| Compound | Symmetry | Method | Atomic volume [A^3/atom] | measured |
|---|---|---|---|---|
| C6H11NO3S | #5 | r2SCAN+rVV10 | 9.2 | volume = 9.61 Å³/atom (98 K, diffraction) |